Computed values

Q: What does PBEsol give for Hf2 Mo1 N4 W1 (space group #12)?
A: The density of states within about 0.2 eV of the Fermi level is 0.243 states/eV per atom.

Task: estimate the LDA result for Al1 Cu6 Ga1 (space group #25) (under 10 GPa).
Answer: density of states within about 0.2 eV of the Fermi level 0.299 states/eV per atom

Q: What does PBE give for C4 Hf1 Ta3 (space group #12)?
A: The density of states within about 0.2 eV of the Fermi level is 0.285 states/eV per atom.

Q: What does PBE give for TiWRu3Ni3 (space group Pmm2) (+3% biaxial strain in the (100) plane)?
A: The density of states within about 0.2 eV of the Fermi level is 1.011 states/eV per atom, the energy relative to the unstrained cell is 16.55 meV/atom and the mean in-plane stress, positive in tension is 6.227 GPa.

Task: estimate the PBEsol result for Cu1 Fe1 (space group #187) (lattice fixed to that of NiFe).
Answer: density of states within about 0.2 eV of the Fermi level 0.824 states/eV per atom, mean Fermi velocity 3.607 10⁵ m/s, spin polarisation near the Fermi level -34.07 % and largest spin moment on one atom 2.189 μB
In experiments on unstrained Fe0.5Cu0.5 (alloy, Fm-3m), the ordered moment is 2.35 μB (for Fe, low-temperature saturation magnetization).

Task: estimate the LDA result for Co2 Ir1 (space group #164) (uniaxial strain ε = -2.4% along [0001]) (remark: not the ground state).
Answer: density of states within about 0.2 eV of the Fermi level 1.403 states/eV per atom, mean Fermi velocity 3.202 10⁵ m/s, spin polarisation near the Fermi level -12.10 %, largest spin moment on one atom 1.277 μB, energy relative to the unstrained cell 11.08 meV/atom and uniaxial stress, positive in tension -12.70 GPa

Task: estimate the LDA result for B1 zirconium(III) nitride.
Answer: density of states within about 0.2 eV of the Fermi level 0.319 states/eV per atom and mean Fermi velocity 10.53 10⁵ m/s

Q: What does LAK give for WMo2CrN4 (space group P-3m1)?
A: The density of states within about 0.2 eV of the Fermi level is 0.461 states/eV per atom.